Calculated properties

ScPdGe [P-62m] by PBEsol -> ρ 7.425 g/cm³, average distance from each atom to its closest neighbor 2.631 Å, lattice parameter a 6.653 Å, c lattice constant 3.920 Å, mean bond length between the Sc site and its 11 nearest neighbours 2.946 Å; vs experimental value: a = 6.708 Å (Guinier powder X-ray diffraction)
Nb6AlIn2C3 [Cm] by LDA -> density of states N(E) averaged over approximately E_F ± 0.4 eV 0.389 states/eV per atom
Hg4ZnS4Te [Imm2] by PET-MAD-S 1.6 (machine-learned potential) -> E_form -0.34 eV/atom
SrZn2GaSi [I4mm] by PBEsol -> atomic volume 18.9 Å³/atom
Hf3Sn [Pm-3n] by PBEsol -> computed VBM–CBM gap 0.00 eV
Zr4NiRu [I422] by PBEsol -> density of states N(E) averaged over approximately E_F ± 0.2 eV 1.354 states/eV per atom, VRH shear modulus G 18.73 GPa, Young's modulus (Voigt–Reuss–Hill average) 53.57 GPa, c11 176.3 GPa, c12 154.5 GPa, c13 90.46 GPa
GaAl2B2N5 [Cm], sheared by +3.6% between the [001] and [010] axes by HSE06 -> computed E_g^dir 4.309 eV, E(ε) − E(0) 6.508 meV/atom, shearing stress 6.700 GPa
Tl2MnCl5Br [I4mm] by r2SCAN -> orientationally averaged effective hole mass (harmonic average) 1.176 m₀, max. atomic spin moment m_s 3.006 Bohr magnetons
In4Bi3N [P-43m] by HSE06 (remark: doubtful: it includes the strain energy of another functional's geometry) -> energy of mixing ΔE_mix (reference states: InN and InBi, both in space group F-43m) 241.9 meV/atom
Ti6In2N [P-3m1], on the lattice of Ti6Al2N by vdW-DF2 -> computed VBM–CBM gap 0.00 eV
ordered In0.2Ga0.6Al0.2Sb [R3m] by r2SCAN -> atomic volume 30.2 Å³/atom
SnFe3Ge2 [P6/mmm] by PBEsol -> magnetization M 0.56 Bohr magnetons per atom
CaLi2In [Fm-3m] by optB88-vdW (remark: doubtful: it includes the strain energy of another functional's geometry) -> E_form -0.32 eV/atom
KNiF2Cl2 [P4/mmm] by PBEsol+DMFT -> computed VBM–CBM gap 0.00 eV
ordered LaAgSi0.5Sn0.5 [P3m1] by HSE06 -> density of states N(E) averaged over approximately E_F ± 0.2 eV 0.161 states/eV per atom
IrAgCu6 [P4/mmm] by MS-B86bl -> density of states N(E) averaged over approximately E_F ± 0.2 eV 0.529 states/eV per atom
ordered InP0.25As0.5Sb0.25 [I-42m] by PBEsol -> atomic volume 28.9 Å³/atom
In2GaBSb2As2 [Pmm2] by PET-OMAD-S (machine-learned potential) -> E_form 0.09 eV/atom
ordered Cd0.5Hg0.5Be2S3 [P3m1] by PET-OMat-S (machine-learned potential) -> c44 11.42 GPa, Poisson's ratio (Voigt–Reuss–Hill average) 0.346, v_L (polycrystal) 4.967 km s⁻¹, S-wave velocity of the polycrystalline material 2.409 km s⁻¹, Debye temperature derived from elastic moduli 307.4 K
Tl2Te [C2/m], with the lattice vectors of In2Te by r2SCAN -> density of states N(E) averaged over approximately E_F ± 0.2 eV 0.191 states/eV per atom
Li3As [Pm-3n] by M06-HF -> computed E_g^dir 5.689 eV
YIr2B2C [I4/mmm] by PET-OMat-S (machine-learned potential) -> VRH shear modulus G 60.29 GPa, Young's modulus (Voigt–Reuss–Hill average) 166.0 GPa, c11 331.8 GPa, c12 172.4 GPa, c13 174.1 GPa, c33 310.8 GPa
La2W2O9 [P-1] by WC -> computed E_g^dir 3.064 eV
ordered Sc2Sn0.5Si0.5O2 [Cmmm] by HSE06 -> E_form -2.50 eV/atom